Computed values

Measurements on Ba5Nb4O15 (P-3m1) find a volume of 14.28 Å³/atom (298 K, diffraction). According to rev-vdW-DF2, trigonal Ba5Nb4O15 in P-3m1 has an atomic volume of 14.3 Å^3/atom. Experiment gives BiVO4 (Pbcn) a volume of 13.51 Å³/atom (diffraction). According to r2SCAN+D3, tetragonal scheelite BiVO4 has an atomic volume of 12.6 Å^3/atom. In experiments on CoPt3 (Pm-3m), the volume is 14.06 Å³/atom (diffraction). According to optB86b-vdW, L12-ordered CoPt3 has an atomic volume of 14.4 Å^3/atom. Experiment gives Bi2Te3 (R-3m) a volume of 33.95 Å³/atom (diffraction). At the BLYP level, rhombohedral Bi2Te3 (remark: it relaxed far from the starting structure) shows an atomic volume of 59.2 Å^3/atom. As measured, KBaB5O9 (P21/c) has a volume of 12.29 Å³/atom (296 K, diffraction). According to optB86b-vdW, monoclinic KBaB5O9 in P21/c has an atomic volume of 12.3 Å^3/atom. At the PBE level, B2 CoAl shows an atomic volume of 11.6 Å^3/atom. As measured, KOs2O6 (Fd-3m) has a volume of 14.25 Å³/atom (diffraction). According to LAK, pyrochlore KOs2O6 has an atomic volume of 14.6 Å^3/atom. In the lab, AlOCl (Pmmn) shows a volume of 16.71 Å³/atom (diffraction). According to vdW-DF-cx, orthorhombic AlOCl in Pmmn has an atomic volume of 15.2 Å^3/atom.